First-principles data

At the PBE0@PBE level, CsCl-type cesium iodide (#221) shows a calculated smallest valence-to-conduction band gap at the same k-point of 5.563 eV. Experiment gives it a band gap of 6.2 eV.

At the PET-OMat-S (machine-learned potential) level, IrCo2NiPt4 (#123) shows a lowest Γ-point phonon frequency excluding acoustic modes (imaginary reported as negative) of 66.22 cm^-1.

At the DFT (PBE) level, Mg2CdIn2SiO8 (#8) (+1.6% biaxial strain in the (001) plane) shows a conduction-band effective mass of 0.26 m_0.

At the DFT (PBE) level, w-boron nitride (+2% biaxial strain in the (10-10) plane, other dimensions held) (remark: without LO-TO splitting) shows a highest phonon wavenumber at q = 0 (without LO–TO splitting) of 1082 cm^-1. Measurements on unstrained BN (hexagonal, AA' stacking, P63/mmc) find a highest zone-centre phonon of 1366 cm⁻¹ (Raman spectroscopy).

According to DFT (PBE), calcium oxide (+1% biaxial strain in the (001) plane) has an average volume per atom of 14.4 Å^3/atom. When unstrained CaO (Fm-3m) is measured, the volume is 13.94 Å³/atom (298 K, diffraction).

At the DFT (PBEsol) level, GeTa3C3Sn (#160) shows an average DOS within approximately ±0.2 eV of the Fermi level of 0.518 states/eV per atom.

At the r2SCAN meta-GGA level, lanthanum aluminate (#140) shows a reciprocal of the direction-averaged inverse hole effective mass of 1.450 m_0.

According to HSE06@PBE, wurtzite CdS (P63mc) (+2% biaxial strain in the (10-10) plane) has a calculated VBM–CBM gap of 1.96 eV. When unstrained CdS (P63mc) is measured, the band gap is 2.42 eV.

At the DFT (PBE) level, ZrW2Mo (#10) shows a unit-cell parameter a of 2.842 Å, a b-axis length of 4.589 Å, a lattice constant c of 5.341 Å, a D_calc of 13.47 g/cm3, a nearest-neighbor distance averaged over all atoms of 2.763 Å and a cell angle beta (conventional cell) of 100.8 deg.

At the GFN1-xTB (tight binding) level, AlB5N6 (#156) (+1% uniaxial strain along [1-100]) shows a calculated smallest valence-to-conduction band gap at the same k-point of 0.945 eV.

At the rev-vdW-DF2 level, Ge2BiAsTe5 (#156) (P3m1 order with 10% unlike pairs) shows an energy measured from that of the P3m1 ordering with an unlike-pair fraction of 20% of 14.21 meV/atom.

At the DFT (PBE) level, Co3RhAl4 (#229) shows a lowest Γ-point phonon frequency excluding acoustic modes (imaginary reported as negative) of 170.0 cm^-1.

According to DFT-LDA, Mo3Ru3Al5 (Cm) (-2.4% biaxial strain in the (001) plane) has an average volume per atom of 13.9 Å^3/atom.

According to PET-OMat-S (machine-learned potential), cinnabar (HgS) (P3221) (remark: doubtful: it includes the strain energy of another functional's geometry) has a formation energy of -0.11 eV atom⁻¹. As measured, HgS (P3221) has a formation enthalpy of -58.2 kJ/mol (298 K, red form).

According to PET-OMat-S (machine-learned potential), Li4TaRh3O8 (#166) has an average volume per atom of 10.0 Å^3/atom.

At the GFN1-xTB (tight binding) level, 21R-silicon carbide (-1% biaxial strain in the (0001) plane) shows an average volume per atom of 11.1 Å^3/atom. In the lab, unstrained SiC (P3m1) shows a volume of 10.33 Å³/atom (diffraction).

At the r2SCAN meta-GGA level, SnPbSi2P2As2 (#8) shows an average volume per atom of 19.9 Å^3/atom.

At the DFT (PBEsol) level, PtNi2GeSi2 (#25) (at 8 GPa) shows a calculated VBM–CBM gap of 0.00 eV.

At the DFT-LDA level, ordered Si0.5Ge0.125Sn0.375 (#8) (+2.4% biaxial strain in the (001) plane) shows an average DOS within approximately ±0.2 eV of the Fermi level of 0.051 states/eV per atom.

At the DFT (PBEsol) level, scandium aluminate (#155) (+2% uniaxial strain along [0001]) shows an average volume per atom of 10.2 Å^3/atom. In experiments on unstrained ScAlO3 (Pnma), the volume is 9.30 Å³/atom (293 K, diffraction).

According to optB88-vdW, ordered AuAl1.25Ga0.75 (#111) (P-42m order with 58% unlike pairs) (remark: doubtful: it includes the strain energy of another functional's geometry) has a formation energy of -0.37 eV atom⁻¹.

At the PET-MAD-S 1.6 (machine-learned potential) level, defect chalcopyrite HgGa2Se4 (I-4) shows an average volume per atom of 26.2 Å^3/atom.

At the DFT (PBE) level, Cd3MnO4 (#221) (-4.5% uniaxial strain along [001], other dimensions held) shows a magnetic moment per atom of 0.00 μB per atom.

According to DFT (PBEsol), Sr2ZrGeO6 (Fm-3m) has a formation energy of -2.89 eV atom⁻¹.